formula, space group, theory, remark, heat of formation [eV atom⁻¹], measured
Ba2CdCu, R3m, DFT-PBEsol, -, -0.11, -
TiWP2, "P-3m1, no. 164", SOGGA, -, -0.89, -
YRu2P2, "I4/mmm, no. 139", RPA@r2SCAN, -, -1.04, -
NaIn2Br3, "Immm, no. 71", BLYP, -, -1.15, -
Ba2CaAl, "P4/mmm, no. 123", hybrid DFT (HSE06), doubtful: it includes the strain energy of another functional's geometry, -0.06, -
FePt3, "P4/mmm, no. 123", hybrid DFT (HSE06), -, -0.46, FePt3 (Pm-3m): formation enthalpy -82.78 kJ/mol (high-temperature direct synthesis calorimetry)
NaAgTe, Cmme, PET-MAD-S 1.6+D3(BJ) (machine-learned potential), -, -0.52, -
Mo2CGe, "R3m, no. 160", DFT (r2SCAN), -, -0.04, -
In2Ga2NAs3, Cm, LAK, doubtful: it includes the strain energy of another functional's geometry, -0.30, -
SrAu4Sb, "F-43m, no. 216", optB88-vdW, -, -0.42, -
SrY3Zn2, "P4/mmm, no. 123", WC, doubtful: it includes the strain energy of another functional's geometry, -0.15, -
WRu2Zn, Fm-3m, DFT-PBEsol, -, -0.11, -